Computed values

According to HSE06@PBE, WSSe (Pm, #6) ((001) plane strained biaxially by -3.6%) has a computed min. direct gap of 1.425 eV. In experiments on WSSe (alloy, P63/mmc), the optical gap is 1.77 eV (1 layer, micro-photoluminescence peak).

At the PBE level, NbMoO$_4$ (Cmmm, #65) shows an electronic DOS in a window of about ±0.2 eV centered on the Fermi energy of 0.570 states/eV per atom.